According to r2SCAN on HSE06 geometries, a pair made of B replacing Si and C replacing O in α-quartz SiO2 [P3221, #154] (charge state -1, total spin 1, approximate point group C1) has a net spin on all the B atoms of 0.00 electrons, a net spin on all the C atoms of 1.67 electrons, a net spin on all the O atoms of 0.25 electrons and a net spin on all the Si atoms of 0.09 electrons.
At the r2SCAN + T-matrix and Boltzmann transport level, Sb replacing Zn in ZnInGaO4 [R3m, #160] (ordered structure, +1 charge state, defect concentration 1×10²⁰ cm⁻³, electron-phonon scattering neglected) (remark: this method missed its lab check on dopants that give free carriers; the defect's scattering is probably a little low; the real, disordered material conducts heat much less well) shows a mean phonon-defect scattering rate from the force-constant change alone (0.5 THz) of 0.63 ns⁻¹, a mean phonon-defect scattering rate from the force-constant change alone (1 THz) of 18 ns⁻¹, a mean phonon-defect scattering rate from the force-constant change alone (1.5 THz) of 300 ns⁻¹, a mean phonon-defect scattering rate from the force-constant change alone (2 THz) of 170 ns⁻¹, a mean phonon-defect scattering rate from the force-constant change alone (3 THz) of 65 ns⁻¹ and a mean phonon-defect scattering rate from the force-constant change alone (4 THz) of 53 ns⁻¹.
At the r2SCAN ΔSCF on r2SCAN+rVV10 geometries level, a surface Mo atom (bonded to 10 Mo, and to C of the adsorbate; level with the adsorbate-free surface's top heavy atom; one of 2 alike) beside intact adsorbed benzotriazole on clean (110) surface of molybdenum (adsorbate coverage of 0.89 per nm²) (remark: its lab check passed, but had no case like this) shows a core-level Mo 3d5/2 binding energy (from the Fermi level, calibrated to one measured line) of 227.63 eV, a core-level Mo 3d5/2 binding-energy shift (relative to the substrate's own line) of -0.27 eV, an initial-state part of the Mo 3d5/2 shift (relative to the substrate's own line) of -0.18 eV and a final-state (screening) part of the Mo 3d5/2 shift (relative to the substrate's own line) of -0.09 eV.
At the rev-vdW-DF2 level, *HCOO → *CO2 + *H over Ru(10-15) (remark: not checked against measurements) shows a reaction energy (each species adsorbed separately) of 0.10 eV.
According to r2SCAN on HSE06 geometries, a pair made of Mg replacing Hf and a H interstitial in m-HfO2 (charge state 0, total spin 1/2, approximate point group C1) (remark: this charge is never the stable one) has a net spin on all the H atoms of 0.00 electrons, a net spin on all the Hf atoms of -0.03 electrons, a net spin on all the Mg atoms of 0.00 electrons and a net spin on all the O atoms of 1.03 electrons.
At the optB88-vdW//rev-vdW-DF2 level, CH3CH2CH3* ⟶ CH3CH2CH2* + H* at the Al-terminated (110) facet of γ-phase TiAl (remark: the same calculation in rev-vdW-DF2 missed its lab check) shows an activation barrier from the adsorbed reactant of 1.56 eV and an energy of the transition state relative to the gas-phase reactant of 1.23 eV.
At the ωB97X-D3(BJ) level, the protonolysis reaction MoCl5(g) + CH3OH(g) → Mo(CH3O)Cl4(g) + HCl(g) shows a Mo-Cl distance (reacting bond in the first reactant) of 2.28 Å, a Mo-Cl Mayer bond order (reacting bond in the first reactant) of 1.13, a Hirshfeld charge on the Mo in the first reactant of 0.65 e, a H-O distance (reacting bond in the second reactant) of 0.96 Å and a H-O Mayer bond order (reacting bond in the second reactant) of 0.98.
At the r2SCAN+rVV10 level, the reaction H2O(g) → OH* + H* (dissociative adsorption) at the two atoms of the upper terrace's last dimer (bare Si and bare Si) on Si(001)-(2×1) with SB steps having rebonded edges and H passivation away from the reaction site (surface supercell of 4.73 nm²) shows a O-Si distance at the transition state (a bond that the reaction forms) of 1.84 Å, a H-Si distance at the transition state (a bond that the reaction forms) of 1.96 Å, a O-H distance at the transition state (a bond that the reaction breaks) of 1.19 Å and a lower bound on the transition state's imaginary frequency of 1127 cm-1.
At the r2SCAN-D4//ωB97X-D3(BJ) level, the protolysis reaction TiF4(g) + CH3CH(CH3)OH(g) → Ti(CH3CH(CH3)O)F3(g) + HF(g) (remark: the same calculation in ωB97M-V missed its lab check on transition metals' reaction enthalpies) shows a reaction enthalpy at 298 K of 18.7 kJ/mol.
At the r2SCAN+rVV10 on rescaled r2SCAN geometries level, oxygen trapped by the silicon vacancy in IrSi [Pnma, #62] (remark: not checked against measurements) shows a log10 of the vacancies per host atom needed to trap half of the O (100 °C) of -17.5, a log10 of the vacancies per host atom needed to trap half of the O (400 °C) of -9.7 and a log10 of the vacancies per host atom needed to trap half of the O (800 °C) of -6.2.
At the r2SCAN+rVV10 level, bis(cyclopentadienyl)dihydridomolybdenum adsorbed on a full inhibitor layer of aniline (bound by aniline → C6H6N* + ½ H2; 4.5 per nm²) on bare TiN(100) slab (supercell area of 1.78 nm²) (remark: not checked against measurements; its electronic state is in doubt) shows a molecular adsorption energy (negative if bound) of -0.54 eV.
At the DFT (LDA) level, SnS-structured monolayer SnTe (at +4% strain along the armchair axis with the other axis held, uniform polarization reversal at fixed lattice) (remark: not checked against measurements) shows a switching barrier of 9.20 meV per 4-atom cell.
At the DFT-r2SCAN level, F on O's site in amorphous In-Zn oxide (In:Zn = 2:1) (at an O site originally bonded to In at 2.11 Å, In at 2.14 Å, In at 2.16 Å, Zn at 2.39 Å, Fermi level at the conduction band minimum, against ½F2 and ½O2) (remark: a learned potential made the glass; not checked against measurements; one site in one model) shows a formation energy (charge +1) of -2.23 eV.
According to RPBE, B2 HfRu [Pm-3m] has a lattice constant a of 3.269 Å. When it is measured, a = 3.225 Å (diffraction).
According to r2SCAN+rVV10, polar orthorhombic (Pca21) ZrO2 with Ba on 3.12% of the cation sites and compensating vacancies on 1.56% of the O sites ((111) film at +2% biaxial strain, one quasi-random Zr31BaO63 cell, single domain, axis 1 the long one and 3 along the polarization as counted from fluorite) (remark: not checked against measurements) has a piezoelectric constant e33 of -1.51 C/m², a piezoelectric constant e31 of -2.41 C/m², a piezoelectric constant e32 of -2.20 C/m², a piezoelectric constant e15 of -0.44 C/m² and a piezoelectric constant e24 of 0.62 C/m².
According to PBE0-D3(BJ), the gas-phase reaction GeMe3(NMe2) → GeMe2(NMe2) + Me has a bond dissociation enthalpy at 298 K of 311.4 kJ/mol and a reaction entropy at 298 K and 1 bar of 162 J/(mol K).
At the r2SCAN+rVV10//rev-vdW-DF2 level, Ir(CH2CHCH2)3 on Al/Ir-terminated IrAl(110) with 2.8 preadsorbed CH2CHCH2 per nm² (A = 1.79 nm²) (remark: the same calculation in rev-vdW-DF2 missed its lab check on clean surfaces) shows an adsorption energy (negative if bound) of -0.72 eV.
According to rev-vdW-DF2, B2(ads) on Al3Ta(110) with Al termination has a net Bader charge on the adsorbate of -3.31 e, a work function change on adsorption (one adsorbate per 1.4 nm²) of 0.04 eV and a highest harmonic wavenumber of the adsorbate of 899 cm-1.